First-principles data

Crystal & Space group & Case & Functional & Remark & Result & measured \\
\hline
TiNb$_2$B$_4$ & Immm & - & r²SCAN & - & magnetic moment 0.0 μB per atom & - \\
Nb3CuB3 & Cmcm & - & r²SCAN & - & cell volume per atom 11 Å³/atom & - \\
Hf$_2$ONCl$_2$ & R3m & - & r²SCAN & - & cell volume per atom 18 Å³/atom & - \\
SrCN2 & C2/m & - & r2SCANh & - & calculated direct band gap 5.48 eV; calculated energy gap including spin-orbit interaction 4.83 eV; density 3.23 g cm⁻³; ΔE vs. competing phases -415 meV/atom & - \\
LiScGe(10$\bar{1}$0) slab & P$\bar{6}$2m & - & r²SCAN & - & specific surface energy 1.4 J m⁻² & - \\
ordered Mg$_{0.5}$Zn$_{0.5}$Sb$_2$ & P4$_1$ & - & r²SCAN & - & density 4.76 g cm⁻³; ΔE vs. competing phases 41 meV/atom; cohesive energy 2.38 eV/atom & - \\
NF$_3$ & Pnma & - & HSE06+D3 & - & magnetic moment 0.0 μB per atom & - \\
Li$_4$ZnP$_2$ & Cc & - & r2SCAN+rVV10 & - & formation energy from the elements -0.7 eV/atom & - \\
InGaTe2 & R3m & temperature: 300 & derived from AMSET without the carriers' screening of phonons (r2SCAN's bands fitted to HSE06's, with spin-orbit coupling), and from the phonons' Boltzmann equation (r2SCAN+rVV10) & - & peak n-type ZT at 600 K with the lattice thermal conductivity scaled from 300 K 0.56 & - \\
AlTaO$_4$ & I4$_1$md & temperature: 300 & Boltzmann equation in the hybrid HSE06 & - & mean phonon thermal conductivity at 300 K from Boltzmann transport with the HSE06 hybrid functional 10.85 W/m-K; smallest eigenvalue of the HSE06 κ$_l$ tensor at 300 K 10.6 W/m-K; max/min LTC anisotropy at 300 K (DFT-HSE06 + BTE) 1.03; mean ratio of phonon linewidth to phonon frequency at 300 K from the Boltzmann equation with HSE06 force constants 1.93 %; proportion of lattice thermal conductivity due to interband phonon tunnelling at 300 K (Boltzmann transport, HSE06) 4.50 % & AlTaO4 (C2/m): thermal conductivity 3.9 W/(m K) (polycrystal, 94.5% dense, 298 K, laser flash with DSC heat capacity) \\
Na2InAlSn4 & P21 & (001) surface & r2SCAN+rVV10 & - & specific surface energy 0.8 J m⁻² & - \\
HfNb$_2$Sn(102) slab & P4$_2$/mmc & - & PBEsol & - & work function 4.1 eV & - \\
Li5Al3B2Te10 & I-4 & gap: own, wavelength: 532, thickness: 500 & r2SCAN with independent particles and B3LYP's gap, where absorption reaches 1 per μm & by direct transitions alone, 0.37 eV above the indirect gap & absorption onset (α = 1 μm⁻¹) 3.62 eV & - \\
WTe$_2$ & Pnma & - & r²SCAN & - & cell volume per atom 28 Å³/atom & - \\
O3-NaCoO$_2$ & - & temperature: 300 & Boltzmann equation in r2SCAN+U & - & r2SCAN+U BTE lattice thermal conductivity κ$_{lat}$ at 300 K, averaged over x, y and z 40.79 W/m-K; lattice thermal conductivity κ$_l$ along the lowest-conductivity direction, calculated with r²SCAN+U at 300 K 16.12 W/m-K; maximum-to-minimum directional phonon thermal conductivity ratio at 300 K from r²SCAN+U 3.3; average frequency-normalised phonon broadening at 300 K at the r2SCAN+U level 0.8 %; coherence fraction κ$_C$/κ$_L$ at 300 K (r2SCAN+U, BTE) 0.00 % & thermal conductivity 37 W/(m K) (in the basal plane, 300 K) \\
HfCoAs & F$\bar{4}$3m & temperature: 300 & Boltzmann equation in PET-MAD, on a structure that the potential relaxed and DFT didn't & - & average κ$_L$ at 300 K (MLIP, BTE) 12.95 W/m-K; κ$_L$ along the highest-κ$_L$ direction (BTE, MLIP, 300 K) 12.95 W/m-K; smallest eigenvalue of κ$_{lat}$ (ML potential, phonon BTE, T = 300 K) 12.95 W/m-K; lattice thermal conductivity anisotropy ratio κ$_{max}$/κ$_{min}$ at 300 K (BTE, machine-learned potential) 1.00; MLIP-BTE average κ$_{lat}$ at 300 K with no isotope scattering 13.04 W/m-K; avg. phonon linewidth/frequency (300 K, BTE, ML potential) 0.67 % & - \\